When orthorhombic Ca3Ga4O9 (Cmm2) is calculated with HSE, the computed band gap is 4.44 eV.
Measurements on CdAs2O6 (P-31m) find a volume of 10.91 Å³/atom (293 K, diffraction). We ran HSE on trigonal cadmium metaarsenate (P-31m) and found that its volume is 11.1 Å³ per atom.
We ran r²SCAN+rVV10 on VTe2 (C2/m) (remark: the magnetic order is undecided) and found that its net moment is 0.43 μB per atom.
When LiCu2O4 (Fd-3m) is calculated with r²SCAN, the computed band gap is 0.00 eV.
Experimentally, Mg2InSbO6 (rhombohedral Mg3TeO6 type, R-3) has a density of 5.43 g/cm³ (X-ray density). We ran r²SCAN on rhombohedral Mg2InSbO6 (R3) and found that its density is 5.65 g/cm³, its energy above competing phases is -3 meV/atom and its cohesive energy is 4.79 eV/atom.
We ran an estimate of Ce³⁺'s light (PBEsol ΔSCF and a learned potential's force constants, scaled to measurement) on orthorhombic CaLu2O4 (Pnma) and found that its estimated energy of Ce³⁺'s 5d-4f emission is 2.38 eV.
In the lab, PbTi3O7 (monoclinic, P21/m) shows a density of 5790 kg/m³, or 5.79 g/cm³. When monoclinic PbTi3O7 (C2/c) is calculated with r²SCAN, the density is 5.84 g/cm³, the energy above competing phases is 38 meV/atom and the cohesive energy is 6.28 eV/atom.
We ran HSE06 with spin-orbit coupling where it matters, averaged at 300 K, over all directions on CH3NH3TlGe2Cl6 (P1) (carriers: holes) and found that its mean hole mass in HSE06 is 0.73 mₑ.
We ran r²SCAN on HfZrGeO6 (P321) and found that its mean surface energy of the equilibrium shape is 1.42 J/m², its share of the equilibrium shape on its main form of face is 64 %, its flatness of the equilibrium shape is 1.01, its elongation of the equilibrium shape is 1, its sphericity of the equilibrium shape is 0.95 and its formation energy of a 5 nm particle is -2.952 eV per atom.
When the trigonal Ca2Hf7O16 (2-1-13) surface (P-31c) is calculated with r²SCAN, the surface energy is 1.17 J/m².
We ran r²SCAN+U on rhombohedral cobalt metatitanate (R-3) and found that its net moment is 0.00 μB per atom.
When the monoclinic Pt2Zn (20-3) surface (P2/m) is calculated with r²SCAN, the surface energy is 1.53 J/m².
We ran r²SCAN+rVV10 on the (011) surface of (N2O)(SO2F2)3 (P1) and found that its surface energy is 0.11 J/m².
We ran G0W0@r²SCAN (with r²SCAN's spin-orbit coupling added) on monoclinic Li4TlBiO6 (C2) and found that its computed least direct gap by G0W0 with spin-orbit coupling is 2.70 eV and its computed excess of the least direct gap over the band gap by G0W0 with spin-orbit coupling is 0.30 eV.
When monoclinic LaBiSe3 (P21/m) is calculated with r²SCAN+D4, the volume is 26.8 Å³ per atom.
When tetragonal NbCo4Sb2Te2 (P42/m) is calculated with r²SCAN, the bulk modulus is 69 GPa.
When orthorhombic Zr5ZnSn3 (Pnma) is calculated with r²SCAN, the bulk modulus is 110 GPa.
We ran r²SCAN+rVV10 on AgPdIn2Te4 (I-42m) and found that its density is 6.17 g/cm³, its energy above competing phases is 110 meV/atom, its cohesive energy is 3.14 eV/atom and its states at Fermi level is 0.60 per eV per atom.
We ran HSE on tetragonal CrSnAsO6 (P42nm) and found that its computed least direct gap is 3.87 eV, its density is 6.15 g/cm³ and its energy above competing phases is 33 meV/atom.
When triclinic Ni19FeO20 (P-1) is calculated with r²SCAN+U, the density is 6.73 g/cm³ and the energy above competing phases is 9 meV/atom.
We ran RPBE on the (001) surface of MoGaAl (I41md) and found that its adsorption energy of H by RPBE is -0.11 eV.
When monoclinic BaSrOI2 (C2/m) is calculated with r²SCAN, the volume is 34.4 Å³ per atom.
We ran GLLB-SC on CaPbCdF6 (P-3m1) and found that its computed excess of the least direct gap over the band gap in GLLB-SC is 1.00 eV.
When monoclinic Rb2CaHfO4 (P2/c) is calculated with r²SCAN+rVV10, the volume is 15.8 Å³ per atom.